Computed values

SevenNet-0 (machine-learned potential) run on monoclinic Ga6PAs5 [No. 5], +2% uniaxial strain along [100] finished: volume = 23 Å³ per atom
PET-OMAD-S (machine-learned potential) run on PbN3Br [P21/m] finished: volume = 18 Å³ per atom
r²SCAN run on tetragonal Cd4SnSe5 [No. 139], +1.5% uniaxial strain along [110] finished: volume = 24 Å³ per atom
r²SCAN run on monoclinic PdNi2SnIn6 [No. 6] finished: volume = 21 Å³ per atom
MACE-MPA-0 (machine-learned potential) run on tetragonal EuFCl [No. 129] finished: volume = 19 Å³ per atom
GGA-PBEsol run on Sn4Ge2Se3Te3 [P2/m], at 2 GPa finished: volume = 26 Å³ per atom
GGA-PBEsol run on tetragonal Hf8Zn [No. 139] finished: volume = 21 Å³ per atom
HSE06+D3(BJ) run on triclinic CH3N3O2S [No. 2], at 0.5 GPa finished: volume = 11 Å³ per atom [experiment: CH3N3O2S (P-1) at ambient pressure: volume = 11.45 Å³/atom (120 K, diffraction)]
r²SCAN run on tetragonal Mn4Pt5 [No. 139] (remark: not the ground state) finished: volume = 15 Å³ per atom
r²SCAN run on α-strontium aluminate, -1.5% biaxial strain in the (010) plane finished: volume = 13 Å³ per atom [experiment: unstrained SrAl2O4 (P21): volume = 13.71 Å³/atom (diffraction)]
r²SCAN run on trigonal NbMoSiC3 [No. 156], P3m1 order with 21% unlike pairs finished: volume = 12 Å³ per atom
PET-OMat-S (machine-learned potential) run on cubic TaAu3 [No. 221] finished: volume = 18 Å³ per atom